MS1 gives NaLi2MoF6 (space group R-3) a magnetization M of 0.30 μB/atom.
r²SCAN+SOC gives tetragonal NiFe₂Si (space group No. 123) a magnetization M of 1.29 μB/atom. As measured, NiFe2Si (inverse Heusler, Hg2CuTi type, F-43m) has a saturation moment per atom of 1.025 μB (SQUID magnetometry).
BEEF-vdW gives trigonal Ni₂Pt (space group No. 164) (at the lattice parameters of CoNi₂) a magnetization M of 0.50 μB/atom.
HSE06 predicts that tetragonal Rh₂USi₂ (space group No. 139) (biaxially strained by +3.6% in the (110) plane, cell otherwise fixed) has a magnetization M of 0.00 μB/atom.